Calculations on GaInLu4N6 [No. 10] with DFT (PBEsol) yield a heat of formation of -1.23 eV atom⁻¹. With optB86b-vdW, we obtain for Cu2SrO3 [No. 65] a DOS within ~0.4 eV of EF of 0.305 states/eV per atom. With DFT (r2SCAN), we obtain for Na2LiTaO4 [Cm] (remark: doubtful: the cell and its end members may not have kept one structure) an enthalpy of mixing ΔH_mix from the C2/m end members Li3TaO4 and Na3TaO4 of 24.85 meV atom⁻¹. Calculations on TaHfAsP [No. 186] with DFT (PBEsol) yield a cell volume per atom of 17.4 Å³/atom. With SCAN+rVV10, we obtain for PbAg2STe2 [No. 36] (using the Ag2GeSTe2 cell parameters) a DOS within ~0.4 eV of EF of 0.404 states/eV per atom. With DFT (r2SCAN), we obtain for WZnN2 [No. 194] ((10-10) biaxial strain, ε = -0.75%) a c-axis lattice parameter of 10.71 Å, a mass per unit volume of 11.76 g/cm³, an average nearest-neighbour interatomic distance of 2.130 Å, a minimum first-shell coordination distance d_min of N of 2.118 Å, a distance from N to its farthest first-shell neighbor of 2.184 Å and a relative change in the (10-10) interplanar spacing of 0.449 %. With r2SCAN+rVV10, we obtain for RbHgScF6 [P312] a heat of formation of -3.10 eV atom⁻¹. Calculations on ordered In0.5Ga0.5N [No. 156] (-3% [0001] uniaxial strain, lateral dimensions fixed) with DFT (PBEsol) yield a lowest optical phonon frequency at Γ (imaginary shown as negative) of 104.2 cm^-1. With r2SCAN+SOC, we obtain for ZnMoTa2 [No. 123] (remark: doubtful) an average electron speed at the Fermi level of 3.598 10⁵ m/s. Calculations on AlBa2AsO6 [No. 225] with TASK yield a CBM effective mass of 0.29 m0. Calculations on γ-GaSe [No. 160] ([11-20]–[1-100] shear strain: +4.5%) with r2SCAN+D3(BJ) yield a lowest optical phonon frequency at Γ (imaginary shown as negative) of 58.62 cm^-1. Calculations on CuCdCa [No. 129] with DFT (r2SCAN) yield a DOS within ~0.2 eV of EF of 0.498 states/eV per atom, a Drude plasma energy ħω_p averaged over directions of 5.676 eV, a basal-plane Drude plasma energy ħω_p of 6.407 eV, a bare c-axis plasma frequency ωp,c of 3.816 eV, a (ρλ)_avg over directions of 11.84 10⁻¹⁶ Ω m² and a basal-plane ρλ of 9.408 10⁻¹⁶ Ω m². Calculations on TiTaNb2Si2 [No. 71] with DFT (PBEsol) yield a cell volume per atom of 15.8 Å³/atom. With r2SCAN+SOC, we obtain for ordered Zr0.5Ti0.5B2 [No. 191] (1/1 superlattice) a cell volume per atom of 9.4 Å³/atom. Calculations on AgCuTl2S4 [I-42m] with DFT (PBEsol) yield a bulk modulus of 62 GPa. Calculations on NbNi6Ge [P-6m2] with r2SCAN+rVV10 yield a calculated E_gap of 0.00 eV. With DFT (r2SCAN), we obtain for SnAl3Ru4 [No. 47] a cell volume per atom of 14.1 Å³/atom. With DFT-LDA, we obtain for Pb2PdLaSi [No. 107] a DOS within ~0.2 eV of EF of 0.278 states/eV per atom. With DFT (PBEsol), we obtain for GaIrZrMg [No. 216] a cell volume per atom of 16.1 Å³/atom. Calculations on W4Nb [No. 87] with PBEsol+DMFT yield a max. long-lived d moment (PM state) of 0.074 μ_B, a maximum equal-time d-shell moment of 1.698 μ_B and a quasiparticle mass renormalization of 1.015. With DFT (r2SCAN), we obtain for RhCa2N2 [No. 139] a 300 K lattice-scattering resistivity in the basal plane of 52.41 μΩ-cm, a phonon resistivity ρph parallel to c at T = 300 K of 26.62 μΩ-cm, a λe-ph of 0.362 and an electronic mean free path ℓ at 300 K of 5.824 nm. With DFT (r2SCAN), we obtain for Sc2HgSe2Te2 [No. 5] a lattice parameter a of 8.678 Å, a b of 12.21 Å, a c-axis lattice parameter of 6.100 Å, a mass per unit volume of 4.956 g/cm³, an average nearest-neighbour interatomic distance of 2.660 Å and an interaxial angle β in the conventional cell of 133.2 °. Calculations on AlZnAuSc [No. 216] with hybrid DFT (HSE06) yield a bulk modulus of 107 GPa. With hybrid DFT (HSE06), we obtain for SnSr2O4 [No. 55] a calculated lowest direct bandgap of 4.206 eV. As measured, SnSr2O4 (Cmce) has an optical gap of 4.6 eV (roughly, at an unstated temperature, by optical absorption).